Computed values

[PBEsol] ordered Ba₀.₅Sr₀.₅TiO₃ (P4/mmm): ρ = 5.681 g/cm^3, average nearest-neighbor distance = 2.119 Å, a-axis length = 3.935 Å, cell parameter along the c axis = 7.866 Å, ⟨d⟩ from the Ti site to its 6 NNs = 1.967 Å
[PBE] LiBPbO₄ (I4̄): ρ = 5.636 g/cm^3, average nearest-neighbor distance = 1.646 Å, a-axis length = 4.876 Å, cell parameter along the c axis = 7.163 Å, ⟨d⟩ from the Pb site to its 4 NNs = 2.121 Å
[PBEsol] ordered Cd₀.₅Zn₀.₅Ga₂O₄ (F4̄3m), uniaxial strain ε = -1.2% along [110]: ρ = 6.343 g/cm^3, average nearest-neighbor distance = 1.999 Å, shortest Ga nearest-neighbour distance = 1.976 Å, first-shell Ga bond distance (max.) = 2.043 Å, ⟨ε⊥⟩ = 0.400 %
[PBE] Mg₂Zn (P6̄2m): ρ = 3.215 g/cm^3, average nearest-neighbor distance = 2.961 Å, a-axis length = 5.345 Å, cell parameter along the c axis = 4.760 Å, minimum distance from Zn to any other atom = 2.947 Å
[PBE] Cd₆S₃Se₂Te (P4/mmm): ρ = 6.286 g/cm^3, average nearest-neighbor distance = 2.791 Å, a-axis length = 4.037 Å, cell parameter along the c axis = 17.12 Å, ⟨d⟩ from the Cd site to its 6 NNs = 2.854 Å
[PBEsol] AuPd₃In₄ (P3m1): ρ = 10.73 g/cm^3, average nearest-neighbor distance = 2.739 Å, a-axis length = 3.191 Å, cell parameter along the c axis = 17.12 Å, ⟨d⟩ from the Pd site to its 6 NNs = 2.740 Å
[r2SCAN] CuTlSSe (Pmm2): ρ = 6.564 g/cm^3, average nearest-neighbor distance = 2.411 Å, a-axis length = 4.083 Å, b lattice parameter = 4.098 Å, cell parameter along the c axis = 5.730 Å, ⟨d⟩ from the Tl site to its 4 NNs = 2.648 Å
[LDA] MnCo₅Pd₂ (P3m1) (remark: doubtful): ρ = 10.46 g/cm^3, average nearest-neighbor distance = 2.410 Å, a-axis length = 2.531 Å, cell parameter along the c axis = 16.09 Å, ⟨d⟩ from the Mn site to its 12 NNs = 2.491 Å
[PBE] ordered PtGe₀.₂₅Si₀.₇₅ (R3m): ρ = 12.52 g/cm^3, average nearest-neighbor distance = 2.511 Å, a-axis length = 7.038 Å, cell parameter along the c axis = 8.692 Å, ⟨d⟩ from the Pt site to its 13 NNs = 2.975 Å
[PBEsol] ordered SnS₀.₅Se₀.₂₅Te₀.₂₅ (Cmmm): ρ = 5.922 g/cm^3, average nearest-neighbor distance = 2.935 Å, a-axis length = 8.383 Å, b lattice parameter = 11.87 Å, cell parameter along the c axis = 4.201 Å, ⟨d⟩ from the Sn site to its 6 NNs = 2.968 Å
[PBE] CaTiNP (R3m): ρ = 3.661 g/cm^3, average nearest-neighbor distance = 2.338 Å, a-axis length = 3.337 Å, cell parameter along the c axis = 18.76 Å, ⟨d⟩ from the Ti site to its 3 NNs = 2.184 Å
[PBE] NbCo₂Al (P4/mmm): ρ = 7.682 g/cm^3, average nearest-neighbor distance = 2.523 Å, a-axis length = 2.796 Å, cell parameter along the c axis = 6.574 Å, ⟨d⟩ from the Nb site to its 12 NNs = 2.716 Å
[rev-vdW-DF2] InBN₂ (Amm2): ρ = 5.367 g/cm^3, average nearest-neighbor distance = 1.598 Å, a-axis length = 12.70 Å, b lattice parameter = 5.944 Å, cell parameter along the c axis = 5.037 Å, ⟨d⟩ from the In site to its 3 NNs = 2.058 Å
[PBE] Ba₂HfTe₄ (I4/mmm): ρ = 5.875 g/cm^3, average nearest-neighbor distance = 2.999 Å, a-axis length = 5.577 Å, cell parameter along the c axis = 17.51 Å, mean radius of the first coordination shell around the tellurium site = 2.832 Å
[PBEsol] ordered ZrSi₀.₈₇₅Ge₀.₁₂₅ (C2/m): ρ = 5.814 g/cm^3, average nearest-neighbor distance = 2.705 Å, a-axis length = 9.696 Å, b lattice parameter = 7.800 Å, cell parameter along the c axis = 8.490 Å, cell angle beta (conventional cell) = 117.3 °
[r2SCAN] NaAg3H4 (Pmmm): ρ = 6.627 g/cm^3, a-axis length = 2.987 Å, b lattice parameter = 4.841 Å, ⟨d⟩ from the Ag site to its 6 NNs = 2.208 Å
[PBEsol] AgCrTiS₄ (P2/m): ρ = 4.432 g/cm^3, average nearest-neighbor distance = 2.412 Å, a-axis length = 5.803 Å, b lattice parameter = 3.413 Å, cell parameter along the c axis = 6.361 Å, cell angle beta (conventional cell) = 92.30 °
[PBEsol] LiCrTe2 (P-3m1): ρ = 5.875 g/cm^3, average nearest-neighbor distance = 2.771 Å, a-axis length = 4.002 Å, cell parameter along the c axis = 6.401 Å, ⟨d⟩ from the Li site to its 8 NNs = 2.974 Å; vs measured: a = 3.951, c = 6.62 Å (175 K, neutron powder diffraction)
[PBEsol] SiC (P-6m2): ρ = 3.701 g/cm^3, average nearest-neighbor distance = 2.084 Å, a-axis length = 2.844 Å, cell parameter along the c axis = 2.568 Å, minimum distance from Si to any other atom = 2.084 Å; vs measured: SiC (α, P63mc): density 3.2 g/cm³ (ceramic, sintered)
[PBE] Pb2SrF6 (I4/mmm): ρ = 6.103 g/cm^3, average nearest-neighbor distance = 2.356 Å, a-axis length = 4.750 Å, cell parameter along the c axis = 14.86 Å, ⟨d⟩ from the Sr site to its 6 NNs = 2.391 Å
[PBE+D3(BJ)] NbWSe₄ (P6̄m2): ρ = 8.076 g/cm^3, average nearest-neighbor distance = 2.565 Å, a-axis length = 3.361 Å, cell parameter along the c axis = 12.46 Å, ⟨d⟩ from the Nb site to its 6 NNs = 2.581 Å
[PBE] WCrSiN (Pmm2): ρ = 9.714 g/cm^3, average nearest-neighbor distance = 2.166 Å, a-axis length = 2.754 Å, b lattice parameter = 2.907 Å, cell parameter along the c axis = 5.934 Å, ⟨d⟩ from the Cr site to its 2 NNs = 2.033 Å
[PBEsol] HfVN₂ (P4/mmm), alternating spin-up and spin-down (110) planes: ρ = 10.49 g/cm^3, average nearest-neighbor distance = 2.164 Å
[PBE] Ba2As2O5 (P21/c): ρ = 5.039 g/cm^3, average nearest-neighbor distance = 1.997 Å, a-axis length = 6.968 Å, b lattice parameter = 7.438 Å, cell parameter along the c axis = 6.415 Å, cell angle beta (conventional cell) = 90.03 °